Simulation summary

La₄RhPd [P4/mcc, No. 124] by TM => calculated energy gap 0.00 eV
Hf₂CuIn [I4/mmm, No. 139], (100) facet, 11.0 Å film by PET-OMat-S (machine-learned potential) => surface energy γ 1.48 J/m2
spinel MnO₂ by PBEsol+DMFT (remark: not the ground state) => largest paramagnetic-state d-shell local moment at long times 2.932 μB, maximum instantaneous local moment of a d shell 3.138 μB
NiAg₈ [I4/mmm, No. 139], gold replacing silver (Au(Ag)) (next to 10 Ag and 2 Ni), 1 in 24 by r²SCAN => energy of substitution -0.29 eV
Zr₈C₄O₃ [C2/m, No. 12], neutral zirconium vacancy (V(Zr)) (next to 3 C and 2 O), 30-atom cell by LDA => electronic DOS in a window of about ±0.4 eV centered on the Fermi energy 0.308 states/eV per atom
Ti₂NbGe₂ [P4/mbm, No. 127], (100) facet, 13.6 Å film by r²SCAN => electron work function 4.15 eV
Co8Al [I4/mmm], (110) surface, 10.5 Å film by BLYP => net magnetization 1.36 μB/atom
Ga₂AlN₂P [Imm2, No. 44], (100) facet, 8.5 Å film by HSE06 => mean distance to the closest neighbouring atom 1.949 Å, distance between the top and bottom atomic planes of the slab 7.787 Å, minimum atomic pair distance r_min 1.793 Å
Mg3Ir2ZnSi2 [P3m1], neutral Mg-on-Ir antisite (site 2 of 2), 32-atom cell by r²SCAN => electronic DOS in a window of about ±0.4 eV centered on the Fermi energy 0.189 states/eV per atom
Ba2MgZn3Si4 [P-4m2] by PBEsol => bulk modulus 64 GPa
Ta₃TiC₃Si [Cm, No. 8], (010) facet, 7.6 Å film by r²SCAN => surface energy γ 3.13 J/m2
YInSe₃ [R-3, No. 148] by HSE06 => calculated widest band gap in the vicinity of the Fermi level 2.083 eV, calculated electronic gap between occupied and empty levels 2.083 eV
tetragonal Sr₂NiWO₆ by r²SCAN => unit cell dimension a 5.555 Å, c 7.956 Å [experiment: a = 5.564, c = 7.902 Å (292 K, powder XRD)]
VAu₆Cu [Pmmm, No. 47] by r²SCAN => electronic DOS in a window of about ±0.4 eV centered on the Fermi energy 0.607 states/eV per atom, largest on-site spin moment 2.793 μB
BaScCuTe3 [Cmcm] by PBEsol => cell volume per atom 28.1 Å³ per atom
TaMn₄Rh [F-43m, No. 216], vanadium replacing manganese, 1 in 16 by MS2 (remark: doubtful: the average over energy may be far from the value at the Fermi level itself, and can even change the other way) => electronic DOS in a window of about ±0.4 eV centered on the Fermi energy 1.090 states/eV per atom